When Ba₂PbSe₆Si (C2, monoclinic) is calculated with GGA-PBEsol, the formation energy is -0.96 eV atom⁻¹.
In experiments on unstrained HfCo2Ga (Fm-3m), the saturation moment per atom is 0.15 μB. We ran LDA (VWN) on HfCo2Ga (Fm-3m) (-3% uniaxial strain along [111], other dimensions held) and found that its magnetization M is 0.19 μB per atom.
We ran HSE06 on Co4SbAs3S4 (P1) and found that its largest normal-mode wavenumber at the simulation cell's Brillouin-zone center is 419.7 cm^-1 and its mixing enthalpy with respect to Pca21 CoAsS and Pca21 CoSbS is 20.13 meV/atom.
When Co₃Ni₂Pt (P4/mmm, tetragonal) is calculated with HSE06 (remark: doubtful: it relaxed to a cell whose proportions differ from the given one's by over 8%; without LO-TO splitting), the highest Γ-point phonon frequency is 310 cm^-1.
When B₂GaNP₂ (P3m1, trigonal) is calculated with GGA-PBEsol, the mean atomic volume is 11.7 Å³ per atom.
When Ga2AlNP2 (Imm2) (at 4 GPa) is calculated with r2SCANh, the calculated direct band gap is 1.313 eV.
When AuNi₂ (I4/mmm, tetragonal) is calculated with EAM (force field), the mean atomic volume is 13.0 Å³ per atom.
We ran BEEF-vdW on ZrTaC2 (P4mm) and found that its formation energy is -0.78 eV atom⁻¹.